First-principles data

crystal & space group & system & observed & functional & remark & result \\
\hline
NbMo3Se5Te3 & P3m1 & - & - & BEEF-vdW & - & total magnetic moment per atom 0.05 μB/atom \\
BiCa$_{2}$CdP & Cmc2$_{1}$, #36 & - & - & MACE-MPA-0 (machine-learned potential) & - & modulus of rigidity (Hill average) 20.58 GPa; Hill-averaged Young's modulus 52.92 GPa; Poisson's ratio (Hill) 0.286; polycrystalline longitudinal sound velocity 3.623 km s⁻¹; transverse sound velocity v$_{t}$ of the polycrystalline aggregate 1.984 km s⁻¹; θ$_{D}$ from the mean sound velocity 218.3 K \\
GeSb$_{2}$Se$_{4}$ & I-4m2, #119 & - & - & r²SCAN & - & mean atomic volume 26.1 Å³ per atom \\
PtS$_{6}$TaW & Cm, #8 & - & - & PET-MAD-S 1.6 (machine-learned potential) & doubtful: it includes the strain energy of another functional's geometry & formation energy per atom -0.79 eV per atom \\
CdN$_{3}$O$_{6}$Tl & R3, #146 & - & - & DD-RSH-CAM & - & theoretical band gap 6.09 eV \\
GeBi2Te4 & R-3m & +2% biaxial strain in the (10-10) plane, other dimensions held & unstrained GeBi2Te4 (R-3m): band gap = 0.18 eV & DSH & - & theoretical E$_{g}$ (direct) 1.050 eV \\
Ca2LaInS4 & Imma & Imma order with 62% unlike pairs & - & PET-OMat-S+D3(BJ) (machine-learned potential) & - & transverse sound velocity v$_{t}$ of the polycrystalline aggregate 2.555 km s⁻¹; θ$_{D}$ from the mean sound velocity 291.9 K \\
ordered SnS$_{0.2}$Se$_{1.8}$ & P3m1, #156 & - & - & rVV10 & - & modulus of rigidity (Hill average) 17.02 GPa; Hill-averaged Young's modulus 43.94 GPa; c$_{11}$ 93.50 GPa; c$_{12}$ 28.50 GPa; c$_{13}$ 20.74 GPa \\
δ-AuSn & P6$_{3}$/mmc, #194 & +1% isotropic strain within the (0001) plane & unstrained AuSn (P63/mmc): volume = 22.35 Å³/atom (diffraction) & AM05 & - & mean atomic volume 23.1 Å³ per atom \\
hcp Co & - & - & band gap = 0 eV (a metal, no gap) & PBEsol+DMFT & - & theoretical band gap 0.00 eV \\
As$_{2}$Ba$_{5}$OSe & P4/mmm, #123 & - & - & LDA & - & hole eff. mass (directional harmonic avg.) 0.244 mₑ \\
CuSc$_{2}$Ti & P4/mmm, #123 & -0.5% uniaxial deformation along [001] & - & r²SCAN & - & mean transverse normal strain 0.193 % \\
Ga$_{2}$Nb$_{3}$ & P4/mbm, #127 & - & - & r²SCAN & - & DOS within ~0.2 eV of E$_{F}$ 0.378 states/eV per atom \\
GeCO4 & I-4 & - & - & GW (G0W0 from HSE06) & - & strong-absorption onset (α = 10 μm⁻¹) 9.425 eV; reflectance (589 nm) 5.367 %; RI at 589 nm 1.603; absorption index k at 589 nm 0.000; RI at 193 nm 1.715; absorption index k at 193 nm 0.000 \\
VMnFe & P4/nmm & - & - & LAK & doubtful & total magnetic moment per atom 1.46 μB/atom \\
BC$_{5}$Cl$_{2}$MnO$_{5}$ & Fdd2, #43 & P = 1 GPa & BC5Cl2MnO5 (Fdd2) at ambient pressure: volume = 17.30 Å³/atom (173 K, diffraction) & r2SCAN+D3(BJ) & - & mean atomic volume 15.4 Å³ per atom \\